{"formula": "ordered Ge0.625Si0.375", "sg": "P3m1, No. 156", "xc": "PET-OMat-S (machine-learned potential)", "atomic volume [Å^3/atom]": 22.4}
{"formula": "HfIn", "sg": "Pm-3m", "xc": "PBEsol", "atomic volume [Å^3/atom]": 21.1}
{"formula": "rock-salt TiC", "xc": "r²SCAN", "atomic volume [Å^3/atom]": 10.2, "observed": "volume 10.13 Å³/atom (diffraction)"}
{"formula": "PtSn4", "sg": "Ccce, No. 68", "xc": "LDA", "atomic volume [Å^3/atom]": 22.8, "observed": "volume 23.39 Å³/atom (diffraction)"}
{"formula": "TiAlNb5Ru7", "sg": "Amm2, No. 38", "case": "+2% uniaxial strain parallel to [010]", "xc": "PBE", "atomic volume [Å^3/atom]": 15.6}
{"formula": "beta-Si3N4", "case": "under an applied pressure of 2 GPa", "xc": "PET-OMat-S (machine-learned potential)", "atomic volume [Å^3/atom]": 10.5, "observed": "Si3N4 (P63/m) at ambient pressure: volume 10.40 Å³/atom (295 K, diffraction)"}
{"formula": "Zr2HfO6", "sg": "I4/mmm, No. 139", "case": "under an applied pressure of 4.5 GPa", "xc": "r²SCAN", "atomic volume [Å^3/atom]": 10.7}
{"formula": "ZrTi3O8", "sg": "C222", "case": "+1.5% uniaxial strain along [001]", "xc": "PBEsol", "atomic volume [Å^3/atom]": 12.1}